1. hexagonal SiSbAsO7 (P6_3, no. 173): SevenNet-l3i5 (machine-learned potential) mean atomic volume 14 A^3/atom
2. cubic Au4NBr (P-43m, no. 215): r2SCAN+rVV10 single-crystal elastic constant C44 4.18 GPa, ν_VRH 0.480, longitudinal wave velocity of the polycrystalline aggregate 2.716 km s⁻¹, polycrystalline shear wave velocity 0.535 km s⁻¹, Debye temperature from elastic constants 64.58 K
3. trigonal Se (P3_121, no. 152), +2% [11-20] uniaxial strain: PBE+D3(BJ) (remark: doubtful) total (electronic + ionic) dielectric constant 24 [experiment: unstrained Se (hexagonal (grey, metallic), P3121): static permittivity = 8.5 (at 3.3 cm wavelength)]
4. monoclinic AlGaO3 (Cm, no. 8): DFT-PBEsol theoretical band gap 2.9 eV [experiment: AlGaO3 (alloy, R-3c): band gap = 6.45 eV (film, XPS energy-loss onset)]
5. hexagonal PdSe (P6_3/mmc, no. 194): optB86b-vdW (remark: doubtful: it includes the strain energy of another functional's geometry) E − E(P42/m) 23.58 meV/atom
6. lacunar spinel GaMo4Se8: DFT-PBEsol magnetization M 0.1 Bohr magnetons per atom
7. marcasite-type CrSb2: DFT (LDA) (remark: not the ground state) DOS near EF (about ±0.2 eV) 0.585 states/eV per atom, spin polarisation near the Fermi level -91.37 %, maximum site-projected spin moment 2.133 Bohr magnetons [experiment: ordered moment = 1.94 μB (for Cr, by neutron diffraction)]
8. trigonal Al4Ni2Ru2Mo (P3m1, no. 156): PET-OMat-S (machine-learned potential) lowest ω_opt(Γ) (< 0 if imaginary) 76.29 cm^-1
9. rhombohedral Gd2SeS (R-3m, no. 166): DFT-PBEsol magnetization M 0.0 Bohr magnetons per atom
10. rhombohedral InSbSTe2 (R3m, no. 160): PET-OMat-S+D3(BJ) (machine-learned potential) (remark: doubtful: the cell is unstable against strain in DFT) bulk modulus 40 GPa
11. orthorhombic Ge3Si3N8 (Imm2, no. 44), under +2.25% shear between [001] and [010]: PBE+D3 conduction-band effective mass 0.36 m_e
12. rhombohedral RuLaBa2O6 (R-3, no. 148): DFT-PBEsol magnetization M 0.3 Bohr magnetons per atom
13. Na2PtO6 (R-3): DFT-HSE06 theoretical lowest direct band-gap energy E_dir 3.000 eV
14. orthorhombic FeCs2AsI (Ima2, no. 46): PET-OMat-S (machine-learned potential) (remark: doubtful: it relaxed to a cell whose proportions differ from the given one's by over 8%) Voigt–Reuss–Hill shear modulus 4.39 GPa, Hill-averaged Young's modulus 11.18 GPa
15. tetragonal TlInTe2 (I4/mcm): SevenNet-l3i5 (machine-learned potential) lowest ω_opt(Γ) (< 0 if imaginary) 11.07 cm^-1
16. monoclinic Ni2PdCoGe4 (Pm, no. 6): DFT-PBEsol DOS near EF (about ±0.2 eV) 0.314 states/eV per atom